Computed values

compound  space group  system  theory  theoretical band gap [eV]  experimental value
ordered MgSn0.25Ge0.25Si0.5N2  P1, #1  uniaxial [100] strain of +0.75%  PBEsol  2.64  -
rock-salt NaI  -  under 2 GPa  GW (G0W0 from PBE)  5.84  NaI (Fm-3m) at ambient pressure: band gap 5.9 eV (at an uncertain temperature)